* cubic CsO4Cl, ε_[110] = -0.5%, uniaxial: PBE+D3(BJ) theoretical smallest direct gap 5.401 eV
* ordered HfS0.5Se1.5 (P3m1), +2.4% [11-20] uniaxial strain, lateral dimensions fixed: DFT-HSE06 theoretical smallest direct gap 1.870 eV; vs experimental value: unstrained HfS0.5Se1.5 (alloy, P-3m1): band gap 1.35 eV (300 K, optical absorption edge)
* chalcopyrite AgAlSe2 (I-42d), on the lattice of AgGaSe2: DFT (LDA) theoretical smallest direct gap 0.820 eV; vs experimental value: unstrained AgAlSe2 (chalcopyrite, I-42d): band gap 2.55 eV
* gamma-CuI: DFT-PBE theoretical smallest direct gap 1.079 eV; vs experimental value: band gap 3.1 eV (approximate value)
* PbTiBa2O6 (Fm-3m): DFT-HSE06 theoretical smallest direct gap 3.048 eV
* rutile MgF2 (P42/mnm), +3% (001) biaxial strain, out-of-plane dimension fixed: DFT-r2SCAN theoretical smallest direct gap 7.449 eV; vs experimental value: unstrained MgF2 (P42/mnm): band gap 12.2 eV
* Hf2SrBaO6 (Fm-3m): HSE06@PBE theoretical smallest direct gap 5.457 eV
* InBN2 (P3m1): DFT-PBE theoretical smallest direct gap 0.873 eV
* InGaTe2 (I222): GW (G0W0@PBE) (remark: doubtful: the step to a band edge, which was taken from another method's bands, may not hold here) theoretical smallest direct gap 0.458 eV
* ordered W0.5Mo0.5S2, 2D slab, biaxially strained in plane by -1%: DFT-HSE06 theoretical smallest direct gap 2.360 eV
* Zn2MgO3 (P3m1), -1% (0001) biaxial strain: DFT-PBEsol theoretical smallest direct gap 1.215 eV; vs experimental value: Zn2MgO3 (alloy, P63mc): band gap 3.99 eV (film, optical transmission)
* SnWS4 (P-6m2), -1.2% (0001) biaxial strain: DFT-HSE06 theoretical smallest direct gap 2.030 eV
* ZnGeO3 ilmenite, ε_[1-100] = +1%, uniaxial: PBE+D3(BJ) theoretical smallest direct gap 2.122 eV
* ordered Ge0.5Si0.5O2 (I-4), +0.75% (110) biaxial strain: DFT (LDA) theoretical smallest direct gap 4.343 eV
* AlGaIn2O6 (R3): DFT-PBE theoretical smallest direct gap 2.006 eV
* Sn3BaO4, 2D slab, in the PbSn3O4 lattice: SCAN theoretical smallest direct gap 2.086 eV
* β-GaS (P63/mmc), +1% (0001) biaxial strain: HSE06@PBE theoretical smallest direct gap 2.190 eV; vs experimental value: unstrained GaS (P63/mmc): smallest direct gap 3.05 eV
* SiSn (P3m1): DFT-PBEsol theoretical smallest direct gap 0.293 eV
* ordered Hf0.5Ti0.5S2 (P2/m), +1.5% shear deformation between [010] and [001]: GLLB-SC theoretical smallest direct gap 0.858 eV
* MgGa2GeN4 (I-4), +1.5% biaxial strain in the (110) plane: DFT-PBEsol theoretical smallest direct gap 1.678 eV
* stishovite (SiO2) (P42/mnm), at a pressure of 3 GPa: PW91 theoretical smallest direct gap 5.148 eV; vs experimental value: SiO2 (P42/mnm) at ambient pressure: optical gap 8.75 eV (single crystal, 290 K, optical absorption threshold)
* ZnCd5S5Se (P31m): PBE0 theoretical smallest direct gap 2.866 eV
* Tl2Te5 (I4/m): DFT-r2SCAN theoretical smallest direct gap 0.479 eV
* MoW3S6Se2 (P3m1): DFT-r2SCAN theoretical smallest direct gap 1.227 eV